At the DFT-r2SCAN level, CuCdSnO<sub>4</sub> (Imma, orthorhombic) shows a V/N of 12.8 A^3/atom. At the DFT-r2SCAN level, Y2HfRh3 (P-3m1) shows a V/N of 19.0 A^3/atom. According to r2SCAN+U, SrCaNi(PO<sub>4</sub>)<sub>2</sub> (P-1, triclinic) has a V/N of 12.5 A^3/atom. According to DFT-r2SCAN, Y<sub>2</sub>RhZn (P2<sub>1</sub>/m, monoclinic) has a V/N of 22.3 A^3/atom. According to DFT-r2SCAN, Y<sub>2</sub>MnB<sub>6</sub> (Pbam, orthorhombic) has a V/N of 10.5 A^3/atom. According to DFT-r2SCAN, CaMgAg<sub>5</sub> (I-4m2, tetragonal) has a V/N of 19.8 A^3/atom. According to DFT-r2SCAN, VRh5 (Cmmm) has a V/N of 13.5 A^3/atom. According to DFT-r2SCAN, KLi<sub>6</sub>SbO<sub>6</sub> (R-3m, rhombohedral) has a V/N of 10.0 A^3/atom. At the DFT-r2SCAN level, V<sub>6</sub>PtGa (Pm-3, cubic) shows a V/N of 13.7 A^3/atom. Experiment gives Pb2CrF7 (P21/c) a volume of 14.65 Å³/atom (293 K, diffraction). At the r2SCAN+U level, Pb2CrF7 (P21/c) shows a V/N of 14.6 A^3/atom. According to DFT-r2SCAN, DyIrGe (Pnma, orthorhombic) has a V/N of 18.5 A^3/atom. At the DFT-r2SCAN level, BaGeRuO<sub>6</sub> (P312, trigonal) shows a V/N of 14.4 A^3/atom. According to r2SCAN+rVV10, KPbGeBr<sub>5</sub> (C2/c, monoclinic) has a V/N of 35.4 A^3/atom. At the DFT-r2SCAN level, Ni<sub>3</sub>Pt<sub>2</sub>Au (P4/mmm, tetragonal) shows a V/N of 13.4 A^3/atom. According to r2SCAN+rVV10, K<sub>2</sub>AcNpSe<sub>4</sub> (P2/m, monoclinic) has a V/N of 32.2 A^3/atom. At the DFT-r2SCAN level, YMg<sub>2</sub>Ni<sub>2</sub> (I4/mmm, tetragonal) shows a V/N of 18.2 A^3/atom. At the DFT-r2SCAN level, LiMg<sub>2</sub>AlS<sub>4</sub> (Pmn2<sub>1</sub>, orthorhombic) shows a V/N of 21.3 A^3/atom. At the DFT-r2SCAN level, HfMoB2 (Amm2) shows a V/N of 11.4 A^3/atom. According to r2SCAN+rVV10, C<sub>18</sub>H<sub>20</sub>CuN<sub>4</sub>O<sub>6</sub> (P-1, triclinic) has a V/N of 9.3 A^3/atom. According to DFT-r2SCAN, HoAl<sub>3</sub>C<sub>3</sub> (P6<sub>3</sub>/mmc, hexagonal) has a V/N of 12.4 A^3/atom. According to DFT-r2SCAN, BaCuAl (Pnma, orthorhombic) has a V/N of 24.3 A^3/atom. At the DFT-r2SCAN level, Sr3Zn4Ge4 (Immm) shows a V/N of 21.4 A^3/atom. At the r2SCAN+rVV10 level, CrNbSe<sub>4</sub> (P2/m, monoclinic) shows a V/N of 22.4 A^3/atom. At the r2SCAN+U level, Fr<sub>2</sub>LiCoF<sub>6</sub> (C2/m, monoclinic) shows a V/N of 17.3 A^3/atom. At the r2SCAN+U+rVV10 level, NiFe2I8 (C2/m) shows a V/N of 36.8 A^3/atom. According to DFT-r2SCAN, ZrCoAl3 (Pnma) has a V/N of 15.8 A^3/atom. According to DFT-r2SCAN, Cu<sub>3</sub>SnBr<sub>2</sub>F<sub>6</sub> (C2/m, monoclinic) has a V/N of 18.8 A^3/atom. At the r2SCAN+rVV10 level, LaPdBi (P6<sub>3</sub>mc, hexagonal) shows a V/N of 26.0 A^3/atom. At the DFT-r2SCAN level, Bi<sub>4</sub>V<sub>2</sub>O<sub>11</sub> (P1, triclinic) shows a V/N of 17.6 A^3/atom. At the DFT-r2SCAN level, CaY2S4 (Pnma) shows a V/N of 23.7 A^3/atom. According to DFT-r2SCAN, Sr3Au4Zn2 (C2/m) has a V/N of 24.5 A^3/atom. At the r2SCAN+rVV10 level, RaCaBr<sub>4</sub> (P2/c, monoclinic) shows a V/N of 36.2 A^3/atom.